Simulation summary

B2 C1 Np1 (space group R3̄m) by BEEF-vdW → density of states within about 0.4 eV of the Fermi energy 1.061 states/eV per atom, degree of spin polarisation around E_F 75.12 %, largest on-site spin moment 3.326 Bohr magnetons; vs measured: ordered moment 1.05 μB (for Np, 4 K, 237Np Mössbauer spectroscopy)